First-principles data

At the DD-RSH-CAM level, ilmenite-type zinc metastannate shows a theoretical widest gap in the density of states around EF of 4.721 eV and a theoretical electronic gap between occupied and empty levels of 4.721 eV. In experiments on it, the optical gap is 3.7 eV (at an unstated temperature, by optical absorption). At the hybrid DFT (HSE06) level, Sr2NiPoO6 (C2/m) (remark: doubtful: the cell isn't fully relaxed) shows a theoretical widest gap in the density of states around EF of 0.375 eV and a theoretical electronic gap between occupied and empty levels of 0.375 eV.